Calculated properties

CsKSe (F-43m) by PBEsol → Poisson's ratio (Voigt–Reuss–Hill average) 0.349, isotropic aggregate VP 2.619 km/s, transverse sound velocity vt of the polycrystalline aggregate 1.263 km/s, elastic-constant Debye temperature TD 120.9 K
AuCoFe2 (Pmmm) by PBE → Poisson's ratio (Voigt–Reuss–Hill average) 0.357, isotropic aggregate VP 4.422 km/s, transverse sound velocity vt of the polycrystalline aggregate 2.083 km/s, elastic-constant Debye temperature TD 294.9 K
ZnCa3O4 (P-43m) by MACE-MPA-0 (machine-learned potential) → Poisson's ratio (Voigt–Reuss–Hill average) 0.358, isotropic aggregate VP 5.797 km/s, transverse sound velocity vt of the polycrystalline aggregate 2.726 km/s, elastic-constant Debye temperature TD 357.4 K
fcc Cu by r2SCAN → Poisson's ratio (Voigt–Reuss–Hill average) 0.341, isotropic aggregate VP 5.104 km/s, transverse sound velocity vt of the polycrystalline aggregate 2.505 km/s, elastic-constant Debye temperature TD 371.7 K [observed: Poisson's ratio = 0.35 (annealed), longitudinal speed of sound = 4660 m/s (sheet, grade M-1, acoustic wave velocities), transverse speed of sound = 2.31 km/s (298 K, isotropic medium value), Debye temperature = 345 K (0 K, from elastic constants)]
Ge-I by GFN1-xTB (tight binding) → Poisson's ratio (Voigt–Reuss–Hill average) 0.294, isotropic aggregate VP 4.796 km/s, transverse sound velocity vt of the polycrystalline aggregate 2.592 km/s, elastic-constant Debye temperature TD 297.1 K [observed: Poisson's ratio = 0.27 (298 K), longitudinal speed of sound = 5400 m/s (low frequency), transverse speed of sound = 3.18 km/s (298 K, quasi-isotropic), Debye temperature = 362 K]
CdO (Fm-3m) by PBE → Poisson's ratio (Voigt–Reuss–Hill average) 0.341, isotropic aggregate VP 4.887 km/s, transverse sound velocity vt of the polycrystalline aggregate 2.398 km/s, elastic-constant Debye temperature TD 335.3 K [observed: Debye temperature = 450 K]
Pb2K (Fd-3m) by PET-OMat-S (machine-learned potential) → Poisson's ratio (Voigt–Reuss–Hill average) 0.483
Al (Fm-3m) by PBEsol → Poisson's ratio (Voigt–Reuss–Hill average) 0.337, isotropic aggregate VP 6.627 km/s, transverse sound velocity vt of the polycrystalline aggregate 3.283 km/s, elastic-constant Debye temperature TD 433.2 K [observed: Poisson's ratio = 0.34 (bulk), longitudinal speed of sound = 6.42 km/s (polycrystal, 295 K), transverse speed of sound = 3040 m/s, or 3.04 km/s (298 K, rolled), Debye temperature = 394 K (moderate-temperature value)]
rock-salt LiBr by PBE → Poisson's ratio (Voigt–Reuss–Hill average) 0.247, isotropic aggregate VP 3.728 km/s, transverse sound velocity vt of the polycrystalline aggregate 2.161 km/s, elastic-constant Debye temperature TD 259.1 K [observed: Poisson's ratio = 0.259 (rock salt, 300 K, Hill average of single-crystal elastic constants, ultrasonic pulse), longitudinal speed of sound = 3.62 km/s (298 K), transverse speed of sound = 2.083 km/s (rock salt, 295 K, Hill average of single-crystal elastic constants, ultrasonic pulse), Debye temperature = 340 K]
bcc Mo by r2SCAN → Poisson's ratio (Voigt–Reuss–Hill average) 0.303, isotropic aggregate VP 6.543 km/s, transverse sound velocity vt of the polycrystalline aggregate 3.477 km/s, elastic-constant Debye temperature TD 462.6 K [observed: Poisson's ratio = 0.32 (isotropic), longitudinal speed of sound = 6250 m/s (298 K), transverse speed of sound = 3.4 km/s (293 K), Debye temperature = 423 K (compiled low-temperature limit)]
SnCu4N4 (P-43m) by PBE → Poisson's ratio (Voigt–Reuss–Hill average) 0.338
fcc Pt by optB88-vdW → Poisson's ratio (Voigt–Reuss–Hill average) 0.398, isotropic aggregate VP 3.933 km/s, transverse sound velocity vt of the polycrystalline aggregate 1.620 km/s, elastic-constant Debye temperature TD 217.4 K [observed: Poisson's ratio = 0.38 (fcc), longitudinal speed of sound = 4.08 km/s (polycrystal), transverse speed of sound = 1.713 km/s (298 K, quasi-isotropic), Debye temperature = 225 K]
In3ZnSe3S (Pm-3m) by PET-OMat-S (machine-learned potential) → Poisson's ratio (Voigt–Reuss–Hill average) 0.310, isotropic aggregate VP 3.636 km/s, transverse sound velocity vt of the polycrystalline aggregate 1.907 km/s, elastic-constant Debye temperature TD 221.3 K
TiLi3NaSe4 (P-43m) by MACE-MPA-0 (machine-learned potential) → Poisson's ratio (Voigt–Reuss–Hill average) 0.359, isotropic aggregate VP 3.431 km/s, transverse sound velocity vt of the polycrystalline aggregate 1.607 km/s, elastic-constant Debye temperature TD 180.7 K
fcc Ag by PBE → Poisson's ratio (Voigt–Reuss–Hill average) 0.359, isotropic aggregate VP 3.542 km/s, transverse sound velocity vt of the polycrystalline aggregate 1.659 km/s, elastic-constant Debye temperature TD 211.7 K [observed: Poisson's ratio = 0.38 (298 K), longitudinal speed of sound = 3.78 km/s, transverse speed of sound = 1.59 km/s (293 K, isotropic solid), Debye temperature = 215 K (representative value)]
Ge5C3 (P-43m) by PET-OMat-S (machine-learned potential) → Poisson's ratio (Voigt–Reuss–Hill average) 0.213, Vickers hardness predicted by an empirical model 13.43 GPa, isotropic aggregate VP 6.580 km/s, transverse sound velocity vt of the polycrystalline aggregate 3.975 km/s, elastic-constant Debye temperature TD 533.9 K
Rh (Fm-3m) by PBEsol → Poisson's ratio (Voigt–Reuss–Hill average) 0.254, isotropic aggregate VP 6.468 km/s, transverse sound velocity vt of the polycrystalline aggregate 3.712 km/s, elastic-constant Debye temperature TD 515.7 K [observed: Poisson's ratio = 0.26 (polycrystal, 295 K), longitudinal speed of sound = 6 km/s, transverse speed of sound = 3465 m/s (polycrystal, 293 K), Debye temperature = 480 K (low-temperature value)]
spinel Cr2CdS4 by PBE → Poisson's ratio (Voigt–Reuss–Hill average) 0.328, isotropic aggregate VP 5.465 km/s, transverse sound velocity vt of the polycrystalline aggregate 2.767 km/s, elastic-constant Debye temperature TD 342.6 K [observed: Debye temperature = 415 K (spinel, 172 to 673 K, calorimetric, heat capacity)]
Al2PdO4 (Fd-3m) by PET-OMat-S (machine-learned potential) → Poisson's ratio (Voigt–Reuss–Hill average) 0.374
NiCoRu2 (Pmmm) by PBEsol → Poisson's ratio (Voigt–Reuss–Hill average) 0.279, isotropic aggregate VP 6.638 km/s, transverse sound velocity vt of the polycrystalline aggregate 3.676 km/s, elastic-constant Debye temperature TD 534.9 K
fcc Li by PBEsol → Poisson's ratio (Voigt–Reuss–Hill average) 0.316 [observed: Li (bcc, Im-3m): Poisson's ratio = 0.362 (298 K, annealed)]
Y3LaSe4 (Pm-3m) by PBE → Poisson's ratio (Voigt–Reuss–Hill average) 0.338
gamma′-AlNi3 (Pm-3m) by PBE → Poisson's ratio (Voigt–Reuss–Hill average) 0.295, isotropic aggregate VP 6.296 km/s, transverse sound velocity vt of the polycrystalline aggregate 3.397 km/s, elastic-constant Debye temperature TD 502.5 K [observed: Poisson's ratio = 0.3 (L1_2), Debye temperature = 462 K (from elastic constants, from measured elastic moduli)]
GaLiGe (F-43m) by vdW-DF-C09 → Poisson's ratio (Voigt–Reuss–Hill average) 0.214, isotropic aggregate VP 4.789 km/s, transverse sound velocity vt of the polycrystalline aggregate 2.888 km/s, elastic-constant Debye temperature TD 362.1 K